First-principles data

With PET-OMat-S (machine-learned potential), we obtain for Ag2SrAs2 in P4/nmm a cell volume per atom of 22.7 A^3/atom.
Calculations on beta-divanadium nitride in P-31m (+1% [11-20] uniaxial strain) with DFT-PBEsol yield a cell volume per atom of 10.3 A^3/atom.
With SevenNet-l3i5 (machine-learned potential), we obtain for Li4GeCO6 in C2 (under an applied pressure of 4 GPa) a cell volume per atom of 9.7 A^3/atom.
With MACE-MPA-0 (machine-learned potential), we obtain for hafnium carbide in P63mc a cell volume per atom of 15.8 A^3/atom.
Calculations on ordered AlAs0.5Sb0.5 in P-4m2 with MACE-MPA-0 (machine-learned potential) yield a cell volume per atom of 26.4 A^3/atom.
With DFT-r2SCAN, we obtain for Bi2SbTe3 in P-3m1 (under biaxial strain of -0.8% in the (0001) plane) a cell volume per atom of 32.5 A^3/atom.
Calculations on Li6NBr3 in C2/m with SevenNet-l3i5+D3(BJ) (machine-learned potential) yield a cell volume per atom of 17.5 A^3/atom. When Li6NBr3 (Fm-3m) is measured, the volume is 17.59 Å³/atom (diffraction).
Calculations on BiAuSr in P63/mmc with PET-OMAD-S (machine-learned potential) yield a cell volume per atom of 28.9 A^3/atom. Experimentally, it has a volume of 28.80 Å³/atom (diffraction).
Calculations on ordered Zn0.8Hg0.2S in I-4m2 with DFT-PBE yield a cell volume per atom of 21.4 A^3/atom.
With PET-OMAD-S (machine-learned potential), we obtain for rubidium graphite in Fddd a cell volume per atom of 13.2 A^3/atom.
Calculations on ordered AlP0.5As0.5 in R3m with PET-MAD-S 1.6 (machine-learned potential) yield a cell volume per atom of 21.7 A^3/atom.
With MACE-MPA-0+D3(BJ) (machine-learned potential), we obtain for ordered MoS1.5Se0.5 in R3m (under biaxial strain of -1% in the (0001) plane) a cell volume per atom of 17.9 A^3/atom.
Calculations on PtPdTe2 in Pmmm with PET-OMat-S (machine-learned potential) yield a cell volume per atom of 27.4 A^3/atom.
With PET-OMat-S (machine-learned potential), we obtain for Pd3NiGe2Si2 in Pm a cell volume per atom of 15.2 A^3/atom.
With DFT-PBEsol, we obtain for GaFe3Zr2 in P63/mmc (under biaxial strain of +1.6% in the (10-10) plane) a cell volume per atom of 14.6 A^3/atom.
With DFT-PBEsol, we obtain for YNbO4 in Cmmm a cell volume per atom of 13.1 A^3/atom. Experiment gives YNbO4 (C2/c) a volume of 12.36 Å³/atom (diffraction).
Calculations on TiGe in F-43m with DFT-PBEsol yield a cell volume per atom of 23.9 A^3/atom.
Calculations on cobalt ferrite in Fd-3m (under biaxial strain of +1.5% in the (001) plane) with DFT-PBEsol yield a cell volume per atom of 9.3 A^3/atom.
Calculations on VPtSi in P63/mmc (under biaxial strain of +0.75% in the (0001) plane) with DFT-PBEsol yield a cell volume per atom of 13.6 A^3/atom.
With BLYP, we obtain for L12 Co3Ta in Pm-3m (under biaxial strain of -0.75% in the (110) plane) a cell volume per atom of 12.4 A^3/atom. When unstrained Co3Ta (Pm-3m) is measured, the volume is 12.36 Å³/atom (diffraction).
With r2SCAN+D3(BJ), we obtain for magnesium titanate in P4mm a cell volume per atom of 12.2 A^3/atom. Experimentally, MgTiO3 (R-3) has a volume of 10.26 Å³/atom (diffraction).
Calculations on Ni2FeMn in I-4m2 (-0.75% [100] uniaxial strain) with PET-OMat-S (machine-learned potential) (remark: not the ground state) yield a cell volume per atom of 11.0 A^3/atom.
Calculations on B27 titanium monosilicide (under an applied pressure of 2.5 GPa) with PET-OMat-S (machine-learned potential) yield a cell volume per atom of 14.7 A^3/atom.
Calculations on InB4N5 in R3m with optB88-vdW yield a cell volume per atom of 7.8 A^3/atom.
With DFT-r2SCAN, we obtain for SnNiCe in P63/mmc (under an applied pressure of 1 GPa) a cell volume per atom of 21.7 A^3/atom. In the lab, SnNiCe (Pnma) at ambient pressure shows a volume of 21.77 Å³/atom (diffraction).
Calculations on InScAl2N4 in P2/m with MACE-MPA-0 (machine-learned potential) yield a cell volume per atom of 10.4 A^3/atom.
With SevenNet-l3i5 (machine-learned potential), we obtain for SiCO4 in C2 (under an applied pressure of 7.5 GPa) a cell volume per atom of 11.4 A^3/atom.
With PET-OMat-S (machine-learned potential), we obtain for Ag2NbZr in Amm2 a cell volume per atom of 18.8 A^3/atom.
With DFT-PBE, we obtain for NiCuAl in P3m1 (+1.2% biaxial strain in the (10-10) plane) a cell volume per atom of 12.7 A^3/atom.
With PET-OMat-S (machine-learned potential), we obtain for Al6Ni2PtRh3 in P4mm (under biaxial strain of -1.5% in the (001) plane) a cell volume per atom of 13.1 A^3/atom.
With DFT-PBEsol, we obtain for CdAuSc2Ge2 in Pmm2 a cell volume per atom of 18.4 A^3/atom.
Calculations on NbSc2CaO6 in R32 with DFT-PBE yield a cell volume per atom of 12.7 A^3/atom.